Computed values

HSE06@PBE predicts that a (112̄0) slab of zinc silicon nitride (#160) (slab thickness = 7.6 Å) has a calculated band gap of 2.6 eV.
SevenNet-0 (machine-learned potential) predicts that Na₃Y₃Se₂S₄ (#2) has an E_f of -1.8 eV/atom.
GGA-PBE gives the (110) surface of NbP (I41md) (8.3 Å film) an E_surf of 2.2 J m-2.
PET-MAD-S 1.6 (machine-learned potential) predicts that BaSrBi (Imm2) has a G_H of 17.56 GPa, a polycrystalline Young's modulus (Hill) of 42.50 GPa, a ν_VRH of 0.210, a polycrystalline longitudinal elastic wave velocity v_l of 2.892 km/s, a polycrystalline transverse sound velocity of 1.752 km/s and a Debye characteristic temperature from elastic data of 165.9 K.
GGA-PBE predicts that a (110) slab of Li₂PtSb (#216) (slab thickness = 9.0 Å) has an E_surf of 0.6 J m-2.
GGA-PBEsol predicts that the (11-20) surface of ThPb (R-3m) (5.2 Å film) has a vacuum work function of 3.3 eV.
EAM (force field) gives the (10-10) surface of WMo2 (P-3m1) (3.8 Å film) an E_surf of 2.6 J m-2.
HSE06@PBE gives a free-standing 2D crystal of 4H-tin(IV) sulfide (#186) (1-layer) a calculated band gap of 2.4 eV. Experiment gives bulk SnS2 (4-layer polytype, P63mc) a band gap of 2.22 eV (optical absorption).
MACE-MPA-0 (machine-learned potential) predicts that MgZn₂O₃ (#44) has a V/N of 12 Å3/atom.
PET-OMat-S (machine-learned potential) gives the (11-20) surface of InGaAlAs3 (P3m1) (4.1 Å film) an E_surf of 0.4 J m-2.
GGA-PBEsol gives a (100)-oriented slab of tellurium (slab thickness of about 11 Å) a lattice parameter a of 3.143 angstrom, a cell parameter along the b axis of 4.460 angstrom, a ⟨d_NN⟩ of 3.058 angstrom and a distance between the outermost atomic planes of 8.551 angstrom.
r2SCAN+D3(BJ) gives a sheet of HfZrSe2Te2 (P2/m) (2 layers) a ⟨d_NN⟩ of 2.743 angstrom, a distance between the outermost atomic planes of 10.24 angstrom and an average interlayer distance d of 6.588 angstrom.
r2SCAN+D3(BJ) gives CsRbLiInCl₆ (#216) a calculated band gap of 3.6 eV.
GGA-PBE gives HfZrTi2Si4Ge4 (P2) (remark: doubtful: it includes the strain energy of another functional's geometry) an E_f of -0.5 eV/atom.
PET-OMat-S (machine-learned potential) gives ZnCdV₂O₇ (#5) a V/N of 14 Å3/atom.
GGA-PBEsol gives a (001) slab of chromium difluoride (#14) (slab thickness = 9.4 Å) a vacuum work function of 4.4 eV.
GGA-PBE predicts that a V_Ge⁰ center (site 1 of 5) in SiGe₅N₈ (#6) (simulation box of 28 atoms) has a mean outward displacement of first-shell atoms from the defect site of 0.030 angstrom and a largest host-atom relaxation distance of 0.220 angstrom.
GFN1-xTB (tight binding) gives ZrGeSi₄N₈ (#6) a bulk modulus K of 126 GPa.
GGA-PBE predicts that In2NP (P3m1) has a lattice parameter a of 3.879 angstrom, a cell length c of 6.444 angstrom, a density ρ of 5.432 g/cm^3, a ⟨d_NN⟩ of 2.296 angstrom and a minimum nearest-neighbour distance of 2.192 angstrom.
PBE0@PBE predicts that Zn6S2Se3Te (Pm) has a calculated maximum gap around the Fermi energy of 2.454 eV and a calculated energy gap between occupied and unoccupied states of 2.454 eV.
r²SCAN predicts that the (110) surface of MoCoSi (F-43m) (3.9 Å film) (remark: doubtful: it includes the strain energy of another functional's geometry) has an E_surf of 2.3 J m-2.
GGA-PBEsol gives a (100) slab of D022 tantalum trialuminide (slab thickness = 3.8 Å) (remark: doubtful) an electronic density of states near the Fermi level (within about 0.2 eV) of 0.992 states/eV per atom.
r2SCAN+D3(BJ)-ATM gives a Se_S⁰ center (site 1 of 3) in a sheet of Sn₂S₃Se (relative to the pure elements, supercell of 36 atoms) (remark: doubtful: it includes the strain energy of another functional's geometry) an E_form of 0.2 eV.
RPBE predicts that a (112̄0) slab of Cd₂AsCl (#156) (slab thickness = 6.7 Å) has an E_vac − E_VBM of 5.1 eV.